According to PET-OMat-S (machine-learned potential), triclinic In2BAlSb2P2 (space group P1) has a volume of 24.4 A^3/atom.
According to PET-OMat-S (machine-learned potential), trigonal NaTlS (space group P3m1) has a volume of 29.0 A^3/atom.
According to r2SCAN+D3(BJ), tetragonal Na3ReO4 (space group I-42m) has a volume of 13.6 A^3/atom.
At the DFT-PBEsol level, Cs2AgRhF6 (space group Fm-3m) shows a volume of 16.9 A^3/atom.
At the SCAN+rVV10 level, rhombohedral BaPdCuGa (space group R3m) shows a volume of 22.8 A^3/atom.
At the PET-OMAD-S+D3(BJ) (machine-learned potential) level, ZrSSe (space group P21/m) (+0.75% biaxial strain in the (100) plane) shows a volume of 21.9 A^3/atom.
At the DFT-HSE06 level, antiperovskite Mg3NAs shows a volume of 14.8 A^3/atom.
At the DFT-r2SCAN level, rhombohedral scandium(III) sulfide (space group R-3c) (-0.8% isotropic strain within the (11-20) plane) shows a volume of 21.0 A^3/atom.
At the PET-OMAD-S (machine-learned potential) level, orthorhombic ordered Sc0.8Al0.2N (space group Immm) shows a volume of 10.6 A^3/atom.
According to vdW-DF3-opt1, LaIr2Al3 (space group P6/mmm) has a volume of 17.9 A^3/atom.
At the DFT-HSE06 level, orthorhombic MnGa4 (space group Pnnm) (remark: not the ground state; doubtful) shows a volume of 19.2 A^3/atom.
According to MS0, trigonal ordered PbSi0.5Ge1.5 (space group P3m1) has a volume of 27.9 A^3/atom.
According to DFT-PBEsol, tetragonal Pd2AuCu (space group P4/mmm) has a volume of 14.4 A^3/atom.
According to r2SCAN+SOC, Y3Zn2Al (space group P4/mmm) has a volume of 22.9 A^3/atom.
According to DFT-r2SCAN, anatase TiO2 (space group I41/amd) has a volume of 11.4 A^3/atom. Experiment gives it a volume of 11.37 Å³/atom (298 K, diffraction).
According to mBEEF, trigonal ZrTiMoN3 (space group P312) has a volume of 10.6 A^3/atom.